{"compound": "rock salt lanthanum monoselenide", "space_group": "Fm-3m", "method": "DFT-PBE", "remark": "without LO-TO splitting", "maximum zone-center phonon frequency (no LO-TO splitting) [1/cm]": 176}
{"compound": "Li2NbSe2", "space_group": "P-4m2", "method": "WC", "remark": "without LO-TO splitting", "maximum zone-center phonon frequency (no LO-TO splitting) [1/cm]": 410}
{"compound": "PbSi5C6", "space_group": "P31m", "method": "DFT-PBE", "remark": "without LO-TO splitting", "maximum zone-center phonon frequency (no LO-TO splitting) [1/cm]": 865}
{"compound": "LaLuAl2O6", "space_group": "R32", "method": "DFT-PBE", "remark": "without LO-TO splitting", "maximum zone-center phonon frequency (no LO-TO splitting) [1/cm]": 728}
{"compound": "3R-copper indium oxide", "method": "PET-OMAD-S (machine-learned potential)", "remark": "without LO-TO splitting", "maximum zone-center phonon frequency (no LO-TO splitting) [1/cm]": 651, "expt.": "highest zone-centre phonon 678 cm⁻¹ (3-layer polytype, powder, Raman)"}
{"compound": "Ga3P2As", "space_group": "P3m1", "method": "r²SCAN+D3(BJ)", "remark": "without LO-TO splitting", "maximum zone-center phonon frequency (no LO-TO splitting) [1/cm]": 380}
{"compound": "ScGa3N4", "space_group": "Pm-3m", "method": "DFT-PBE", "remark": "without LO-TO splitting", "maximum zone-center phonon frequency (no LO-TO splitting) [1/cm]": 560}
{"compound": "Al4PAs3", "space_group": "Amm2", "method": "DFT (r2SCAN)", "remark": "without LO-TO splitting", "maximum zone-center phonon frequency (no LO-TO splitting) [1/cm]": 405}
{"compound": "K8SeO3", "space_group": "Pm-3m", "method": "DFT-PBE", "remark": "without LO-TO splitting", "maximum zone-center phonon frequency (no LO-TO splitting) [1/cm]": 227}
{"compound": "Zn2STe", "space_group": "P-4m2", "method": "Stillinger-Weber (force field)", "remark": "without LO-TO splitting", "maximum zone-center phonon frequency (no LO-TO splitting) [1/cm]": 423}
{"compound": "KLiBi2O6", "space_group": "R3", "method": "MACE-MPA-0 (machine-learned potential)", "remark": "without LO-TO splitting", "maximum zone-center phonon frequency (no LO-TO splitting) [1/cm]": 641}
{"compound": "hexagonal close-packed yttrium", "method": "DFT-PBEsol", "remark": "without LO-TO splitting", "maximum zone-center phonon frequency (no LO-TO splitting) [1/cm]": 153}